zirconium(IV) sulfide, 2D form, on the lattice of ZrSe2 by MACE-MPA-0 (machine-learned potential) => lowest Γ-point phonon frequency excluding acoustic modes (imaginary reported as negative) 130.1 cm-1
monoclinic Al4Ga4N7P (space group Cm, #8) by MACE-MPA-0+D3(BJ) (machine-learned potential) => lowest Γ-point phonon frequency excluding acoustic modes (imaginary reported as negative) 91.89 cm-1
monoclinic AlGaN6Sc4 (space group C2/m, #12), +2.4% biaxial strain in the (001) plane by DFT (r2SCAN) (remark: without LO-TO splitting) => highest phonon wavenumber at q = 0 (without LO–TO splitting) 650 cm-1
orthorhombic N2OTi2 (space group Cmc21, #36) by SevenNet-0 (machine-learned potential) (remark: without LO-TO splitting) => highest phonon wavenumber at q = 0 (without LO–TO splitting) 726 cm-1
monoclinic GeO4Sn (space group P21/c, #14), -0.5% biaxial strain in the (001) plane by DFT (PBE) => directionally averaged hole effective mass (harmonic mean) 1.486 mₑ, strain energy Es 0.652 meV atom⁻¹, average in-plane stress (tensile positive) -1.520 GPa
WMoSe4 (space group Pmma), +3% biaxial strain in the (100) plane by HSE06@PBE => theoretical minimum direct energy gap 1.671 eV; vs experiment: unstrained WMoSe4 (alloy, P63/mmc): smallest direct gap = 1.56 eV (optical absorption at room temperature)
orthorhombic Cu3Ni3Sn2 (space group Amm2, #38) by vdW-DF-cx => E_f -0.06 eV/atom
CsCl-type ruthenium monoaluminide by DFT-LDA => average volume per atom 12.9 Å^3/atom; vs experiment: volume = 13.39 Å³/atom (diffraction)
magnesia by DFT (r2SCAN) => incompressibility 171 GPa; vs experiment: bulk modulus = 163 GPa (300 K, adiabatic)
cubic LaO6Sc2Y (space group Fm-3m, #225) by DFT (PBEsol) => E_f -3.31 eV/atom
rhombohedral BiGeS4Sb (space group R3m, #160), +1% biaxial strain in the (0001) plane by rev-vdW-DF2 => average volume per atom 24.0 Å^3/atom
orthorhombic HfO6Sr2Ti (space group Pmm2, #25) by rSCAN => electron effective mass m* 1.35 mₑ
cubic dipotassium telluride (space group Fm-3m, #225), +2.25% shear strain between [001] and [110] by DFT-LDA => mean nearest-neighbor separation 3.402 Å, minimum first-shell distance around K 3.402 Å, longest K bond length in the first coordination shell 3.439 Å
trigonal Bi2GeIn2Te7 (space group P-3m1, #164) by rVV10 (remark: without LO-TO splitting) => highest phonon wavenumber at q = 0 (without LO–TO splitting) 141 cm-1
B2 AlPt (space group Pm-3m, #221) by DFT (PBE) => incompressibility 186 GPa
hexagonal N2NbV (space group P-6m2, #187) by DFT (r2SCAN) => a 2.857 Å, c-axis lattice parameter 5.519 Å, calculated density 7.316 g/cm^3, mean nearest-neighbor separation 2.124 Å